Simulation summary

## monoclinic FeCoSi₂ (1 0 1̄) [P2₁, no. 4]
r2SCAN results
work function Φ: 5.0 eV

## orthorhombic MgTiPt₂ (0 1 0) [Pmmn, no. 59]
r2SCAN results
work function Φ: 4.2 eV

## antiperovskite Sc₃InN (2 1 0) [Pm3̄m, no. 221]
r2SCAN results
surface energy per unit area: 1.9 J m⁻²

## delafossite CuCrO₂
r2SCAN+U results
compression modulus: 170 GPa
lab value: bulk modulus 156.7 GPa (powder, high-pressure X-ray diffraction)

## α-NaFeO₂ [R3̄m, no. 166]
r2SCAN results
compression modulus: 127 GPa

## NaCuMgSnS4 [Pc], (010) surface
r2SCAN results
surface energy per unit area: 0.2 J m⁻²

## trigonal ScW₄N₆ [P3̄1m, no. 162]
r2SCAN results
E_f: -0.8 eV/atom

## triclinic La₄V₃SiO₁₆ [P1, no. 1]
r2SCAN+U results
mass per unit volume: 4.97 g/cm^3
energy relative to competing phases: 58 meV per atom

## monoclinic B₂F₄ [P2₁/c, no. 14]
DD-r2SCANH results
bandgap difference (lowest direct − fundamental, DD-r2SCANH): 0.02 eV

## monoclinic TlY₂Cl₇ (1 1 2̄) [P2₁/c, no. 14]
r2SCAN+rVV10 results
surface energy per unit area: 0.3 J m⁻²

## orthorhombic Mg₁₁Zn₄TiS₁₆ (0 1 1) [Fmm2, no. 42]
r2SCAN results
surface energy per unit area: 0.5 J m⁻²

## tetragonal HgInGaSnP₄ [I4̄, no. 82]
r2SCAN+rVV10 results
mass per unit volume: 5.47 g/cm^3
energy relative to competing phases: 30 meV per atom
energy of cohesion: 3.21 eV/atom

## La23TcO25(O2)11F [Pm]
r2SCAN results
remark: the magnetic order is undecided
site magnetic moment (max.): 1.56 μB
net magnetization: 0.03 T
energy of the lowest non-ferromagnetic order relative to the ferromagnetic state: 0.0 meV per magnetic atom

## trigonal La₃NdNi₄ (0001) [P3m1, no. 156]
r2SCAN results
surface energy per unit area: 0.4 J m⁻²

## hexagonal WTeSe [P6₃mc, no. 186]
r2SCAN+rVV10 results
volume: 23 A^3/atom

## rhombohedral GaAl₃Te₅ [R32, no. 155]
r2SCAN results
r2SCAN-calculated ε_inf: 8.65